| Compound | Symmetry | Case | measured | Functional | Remark | Result |
|---|---|---|---|---|---|---|
| Na₂SrCaMg₂Si₂N₆ | C2, monoclinic | - | - | HSE06 | doubtful | hole effective mass m_h* harmonically averaged over directions 1.463 m0 |
| TiIrCoCu | F4̄3m, cubic | on the lattice of TiIrCoAl | - | PBEsol+SOC | - | electronic DOS in a window of about ±0.2 eV centered on the Fermi energy 1.120 states/eV per atom; highest spin magnetic moment among all atomic sites 0.705 μ_B; maximum absolute site-resolved orbital moment m_orb 0.051 μ_B |
| Ta₈SeS₃ | I4mm, tetragonal | at 3 GPa | - | r²SCAN+D3(BJ) | - | ΔV/V -3.003 % |
| Ni₃As₂Te₂ | C2/m, monoclinic | - | - | r2SCAN | - | ΔH_f -0.2 eV per atom |
| NiAs-type magnesium telluride | - | -1% uniaxial strain along [11-20] | unstrained MgTe (F-43m): band gap 3.6 eV | LC-ωPBE | - | calculated band gap 5.8 eV |
| Nb₂RuCo₃Si₄ | P4̄m2, tetragonal | at 15 GPa | - | PBEsol | - | cell volume per atom 12 Å3/atom |
| SnS3 | P4/nmm | - | - | LDA | - | electronic DOS in a window of about ±0.2 eV centered on the Fermi energy 0.241 states/eV per atom; G_Hill 16.48 GPa; VRH-averaged elastic modulus E 45.57 GPa; elastic stiffness c11 150.9 GPa; elastic stiffness c12 74.31 GPa; elastic stiffness c13 35.75 GPa |
| CoNi₇ | Fm3̄m, cubic | -0.5% biaxial strain in the (001) plane | - | PBEsol | - | cell volume per atom 10 Å3/atom |
| Tl2IrBr5 | P4/mmm | - | - | MACE-MPA-0 (machine-learned potential) | without LO-TO splitting | ω_max(Γ) 206 cm-1 |
| SnTiSe₄ | P4̄2c, tetragonal | - | - | PBEsol | - | spectral reflectance at 589 nm 37.13 %; optical constant n at 589 nm 3.608; extinction coefficient at 589 nm 1.311; optical constant n at 193 nm 1.553; extinction coefficient at 193 nm 1.407 |
| tetragonal LaVO4 | I41/amd | - | - | r2SCAN | - | G_Hill 35.50 GPa; VRH-averaged elastic modulus E 96.63 GPa; elastic stiffness c11 200.7 GPa; elastic stiffness c12 35.71 GPa; elastic stiffness c13 78.23 GPa |
| Ti₃GaC | Pm3̄m, cubic | -1.5% biaxial strain in the (001) plane | - | r2SCAN | - | electronic DOS in a window of about ±0.2 eV centered on the Fermi energy 0.571 states/eV per atom; strain-induced change in total energy 8.046 meV per atom; direction-averaged in-plane stress σ_ip (positive for tension) -6.253 GPa |